## RbPbPS4 (P212121)
DFT (r2SCAN) results
formation energy from the elements: -0.83 eV atom⁻¹

## Bi₇V₂₄AsO₇₂ (C2)
DFT (r2SCAN) results
formation energy from the elements: -2.25 eV atom⁻¹

## Pr₂Rh₅B₄ (Fmmm)
DFT (r2SCAN) results
formation energy from the elements: -0.74 eV atom⁻¹

## CuGa3As2Te2 (P-4m2)
r2SCANh results
formation energy from the elements: -0.42 eV atom⁻¹

## Be2SnSiP4 (I-4)
hybrid DFT (HSE06) results
formation energy from the elements: -0.36 eV atom⁻¹

## Cu2ZrSn (P63/mmc)
DFT (PBEsol) results
formation energy from the elements: -0.33 eV atom⁻¹

## Ti₃SnO (Cmcm)
DFT (r2SCAN) results
formation energy from the elements: -1.31 eV atom⁻¹

## Li2HfSe3 (C2/m)
r2SCAN+rVV10 results
formation energy from the elements: -1.53 eV atom⁻¹

## Rb2Ti4O9 (C2/m)
r2SCAN+U results
formation energy from the elements: -3.09 eV atom⁻¹

## Ti₆AlSn (P-6m2)
r2SCAN+rVV10 results
formation energy from the elements: -0.31 eV atom⁻¹

## LiBa₃Mg (Cmcm)
DFT (PBEsol) results
formation energy from the elements: 0.00 eV atom⁻¹

## Ti2Ge (I4/mmm)
DFT (r2SCAN) results
formation energy from the elements: -0.65 eV atom⁻¹

## YSb₃Se₆ (P2₁/m)
r2SCAN+rVV10 results
formation energy from the elements: -0.75 eV atom⁻¹

## Pd3Ge (I4/mcm)
DFT (r2SCAN) results
formation energy from the elements: -0.42 eV atom⁻¹

## Sr8Hg7ZnS16 (P-1)
HSEsol results
formation energy from the elements: -1.28 eV atom⁻¹

## Pd₅Te₂ (C2/m)
r2SCAN+rVV10 results
formation energy from the elements: -0.29 eV atom⁻¹

## AgCd₂AlSe₄ (I-42m)
r2SCAN+rVV10 results
formation energy from the elements: -0.72 eV atom⁻¹

## Sr2V3O9 (Cc)
r2SCAN+U+rVV10 results
formation energy from the elements: -2.84 eV atom⁻¹

## Na₂CdCl₄ (Pbam)
DFT (r2SCAN) results
formation energy from the elements: -1.79 eV atom⁻¹

## Th₂Cu₃ (Cmcm)
DFT (r2SCAN) results
formation energy from the elements: -0.15 eV atom⁻¹

## Cu₂MgSiTeSe₃ (Cm)
hybrid DFT (HSE06) results
formation energy from the elements: -0.61 eV atom⁻¹

## Ba₃Ir₂Ga (P2₁/c)
DFT (r2SCAN) results
formation energy from the elements: -0.39 eV atom⁻¹

## sinoite (Si₂ON₂), spin polarisation off
DFT (r2SCAN) results
formation energy from the elements: -1.83 eV atom⁻¹
measured: Si2ON2 (Cmc21): formation enthalpy -888 kJ/mol (powder, 298.15 K, Knudsen-cell mass spectrometry)

## BaAg2O2 (I41/amd)
DFT (r2SCAN) results
formation energy from the elements: -1.28 eV atom⁻¹